First-principles data

DFT (LDA) run on NbRuP(001) (Pnma), 10.7 Å film finished: work function Φ = 4.03 eV
DFT-HSE06 run on ordered Cd0.375Hg0.25Zn0.375S (P3m1), neutral cadmium self-interstitial, 48-atom cell finished: displacement d_max of the most displaced host atom = 2.020 Å
DFT-HSE06 run on Hg2Zn6S5Se3 (R3m), neutral S vacancy (site 1 of 5), 48-atom cell finished: mean outward relaxation of the nearest neighbours around the defect = -0.550 Å, displacement d_max of the most displaced host atom = 0.958 Å
DFT-HSE06 run on Al2O3 (Cm), neutral oxygen vacancy defect (3-fold site), 30-atom cell finished: calculated largest energy gap near the Fermi level = 5.163 eV, calculated HOMO-LUMO gap = 5.163 eV; vs experimental value: undoped Al2O3 (R-3c): band gap = 9.0 eV
mBEEF run on Mg2Si (P4/nmm) finished: calculated energy band gap = 0.00 eV; vs experimental value: Mg2Si (cubic, Fm-3m): band gap = 0.77 eV
DFT-r2SCAN run on In3B2As4Sb (P1) finished: lattice constant a = 3.964 Å, b lattice parameter = 5.649 Å, length of lattice vector c = 10.74 Å
HSEsol run on SrRhSn (P4/nmm), (100) surface, 11.2 Å film (remark: doubtful: it includes the strain energy of another functional's geometry) finished: surface energy per unit area = 0.76 J/m2
MACE-MPA-0 (machine-learned potential) run on Ge3P4 (P-43m), neutral phosphorus vacancy defect, 28-atom cell, Ge-rich finished: formation energy = 0.66 eV
PBEsol+DMFT run on Fe2PtNi6 (C2/m) finished: maximum PM-phase persistent d-shell moment = 2.476 Bohr magnetons, largest instantaneous d-shell moment m_inst = 2.724 Bohr magnetons
DFT-PBEsol run on ordered CuInSe1.5S0.5 (C2) finished: ΔHf = -0.43 eV/atom
HISS run on Zr2Si (I4/mcm), substitutional sodium on the silicon site, 6.25% Na finished: average DOS within approximately ±0.4 eV of the Fermi level = 0.360 states/eV per atom
TASK run on RhPtNi2 (I-4m2), (100) surface, 7.3 Å film finished: average DOS within approximately ±0.2 eV of the Fermi level = 1.152 states/eV per atom, spin polarisation in the vicinity of the Fermi level = -69.71 %, maximum atom-resolved spin moment = 1.209 Bohr magnetons
r²SCAN+D3(BJ)-ATM+SOC run on Mo2Ru5 (R-3m), (10-11) surface, 9.3 Å film (remark: doubtful: it includes the strain energy of another functional's geometry) finished: surface energy per unit area = 3.03 J/m2
PBEsol+SOC run on Mg4Pt4Zn3In (P-43m) (remark: doubtful: it includes the strain energy of another functional's geometry) finished: ΔHf = -0.42 eV/atom
WC run on CaAg2In(10-10) (P6_3/mmc), 12.3 Å film (remark: doubtful: it includes the strain energy of another functional's geometry) finished: surface energy per unit area = 1.15 J/m2
vdW-DF-C09 run on TlInCl6 (C2) finished: average volume per atom = 26.4 Å³ per atom
DFT-r2SCAN run on Sc2NiAl4Si2(101) (I4/mmm), 7.8 Å film finished: surface energy per unit area = 1.47 J/m2
MACE-MPA-0 (machine-learned potential) run on Rb3Na6Sb2AsO12 (I222) finished: transverse wave speed cT in a polycrystalline solid = 2.216 km s⁻¹, Debye temperature from elastic constants = 283.5 K
DFT-r2SCAN run on Cu2GeS3 (Cmc21), (110) surface, 11.1 Å film finished: surface energy per unit area = 0.43 J/m2
DFT-HSE06 run on Sc5Ir4Pd (P4/mmm) (remark: doubtful: it includes the strain energy of another functional's geometry) finished: ΔHf = -1.22 eV/atom
DFT-r2SCAN run on Cs2VF6 (Fm-3m), substitutional antimony on the vanadium site, 1 in 4 finished: lattice constant a = 9.056 Å, average distance from the dopant site to its 6 nearest neighbors = 1.895 Å, per-atom volume change ΔV/V0 = 2.606 %
DFT-PBEsol run on Ba2MgB2O6 (R-3m) finished: calculated largest energy gap near the Fermi level = 4.851 eV, calculated HOMO-LUMO gap = 4.851 eV
DFT-r2SCAN run on MgRhCoSi (F-43m), neutral magnesium-on-cobalt antisite defect, 32-atom cell, from the pure elements finished: formation energy = 1.36 eV
r²SCAN+D3(BJ)-ATM run on In2Te3 (C2/m) finished: average volume per atom = 36.2 Å³ per atom; vs experimental value: In2Te3 (F-43m): volume = 35.18 Å³/atom (diffraction)